DFT results

At the mBJ level, CZGeSe (Cu2ZnGeSe4) in I-4, #82 shows a calculated band-gap energy of 0.75 eV. In the lab, it shows a band gap of 1.38 eV (powder, diffuse reflectance).

At the HSE level, Y3GaO6 in Cmc2_1, #36 (-1% (001) biaxial strain) shows a calculated band-gap energy of 5.61 eV. In the lab, unstrained Y3GaO6 (Cmc21) shows a band gap of 5.49 eV (powder, UV-visible absorption).

At the GGA-PBEsol level, CaAu5Si2 in Immm (+0.5% uniaxial strain along [010]) shows a calculated band-gap energy of 0.00 eV.

At the BEEF-vdW level, Al3MoC4 in R-3m (on the lattice of Ti3MoC4) shows a calculated band-gap energy of 0.00 eV.

At the LDA+U level, an isolated sheet of WSO6 shows a calculated band-gap energy of 0.00 eV.

At the rSCAN level, Ta3Nb2VAs3P3 in C2, #5 (+3% uniaxial deformation along [001]) shows a calculated band-gap energy of 0.00 eV.

At the LDA level, Sc3Ir2Cd3 in P-62m shows a calculated band-gap energy of 0.00 eV.

At the RS-DDH level, Cs2Rb2Au2PAs in Pm, #6 shows a calculated band-gap energy of 1.56 eV.

At the GGA-PBEsol level, In2O3 in Cmc21 shows a calculated band-gap energy of 1.18 eV. Experimentally, In2O3 (Ia-3) has a band gap of 2.8 eV (indirect).

According to PBEsol+DMFT, Cr4Cu2CN in Pmm2 (+1.5% uniaxial strain along [001]) has a calculated band-gap energy of 0.00 eV.

According to MN15, Bi2Sb2S3Te3 in P2/m, #10 has a calculated band-gap energy of 1.44 eV.

According to HSE06@PBE, Ag3AsSe3 in R3c, #161 has a calculated band-gap energy of 1.40 eV.

At the HSE level, RbAgBr3 in I4/m, #87 (+1% uniaxial deformation along [100]) shows a calculated band-gap energy of 0.00 eV.

At the HSE03+SOC level, MgPd4O8 in R-3m (remark: doubtful) shows a calculated band-gap energy of 0.77 eV.

According to DSH, rock-salt CaO in Fm-3m has a calculated band-gap energy of 6.92 eV. Measurements on CaO (Fm-3m) find a band gap of 7.0 eV.

At the r²SCAN level, Cs2N2F in C2/m, #12 shows a calculated band-gap energy of 0.00 eV.

At the GW (G₀W₀@PBE) level, CsCl-type RhIn in Pm-3m, #221 (-0.5% (110) biaxial strain) shows a calculated band-gap energy of 0.00 eV.

According to GGA-PBEsol, Zn2SnGeN4 in Pmn21 (+2.25% biaxial strain in the (010) plane, other dimensions held) has a calculated band-gap energy of 0.44 eV.

According to vdW-DF-C09, Hf5ZrC2P2 in Amm2, #38 (+1.5% (100) biaxial strain) has a calculated band-gap energy of 0.00 eV.

At the r²SCAN level, Mg2Pt9Ru in P4/mmm, #123 shows a calculated band-gap energy of 0.00 eV.

According to AM05, RuCu3Al3 in R3m, #160 (-1% uniaxial deformation along [11-20]) has a calculated band-gap energy of 0.00 eV.

According to SCAN, FeGa2 in P4/mmm, #123 (remark: not the ground state; doubtful) has a calculated band-gap energy of 0.00 eV.

At the r2SCAN+rVV10 level, C8H12N4 in P-1 shows a calculated band-gap energy of 3.35 eV.

At the TASK level, AgAlS2 in P3m1 (+1% uniaxial strain along [11-20]) shows a calculated band-gap energy of 3.13 eV. As measured, unstrained AgAlS2 (I-42d) has a band gap of 3.13 eV (single crystal, room-temperature gap).

According to HSE, Cd4Sn2S3Te3 in P3m1, #156 (in the Pb4Sn2S3Te3 lattice) (remark: doubtful: a control may not isolate what it is meant to, or may not be quite as described) has a calculated band-gap energy of 0.27 eV.

At the HSE level, Cd2Hf3O8 in C2/m shows a calculated band-gap energy of 4.71 eV.

According to GGA-PBEsol, Zr3Pb3C4Ge2 in Pmm2, #25 has a calculated band-gap energy of 0.00 eV.

At the LDA level, Ba2FeCu3Ga10 in Cm, #8 (P = 5 GPa) shows a calculated band-gap energy of 0.00 eV.

At the r²SCAN level, P13C2 in R-3m shows a calculated band-gap energy of 0.00 eV.

At the GGA-PBEsol level, NbMn2Fe in P4/mmm, #123 (in the NbRu2Fe lattice) shows a calculated band-gap energy of 0.00 eV.

According to HSE, Hg2Mn6S7Se in P3m1 (remark: not the ground state) has a calculated band-gap energy of 1.29 eV.

According to HSE, ZnV2O6 in C2 (-1% uniaxial strain along [100]) has a calculated band-gap energy of 4.10 eV. Measurements on ZnV2O6 (C2) find an optical gap of 2.09 eV (from a Tauc plot for an indirect gap, at an unstated temperature, by diffuse reflectance, on a powder).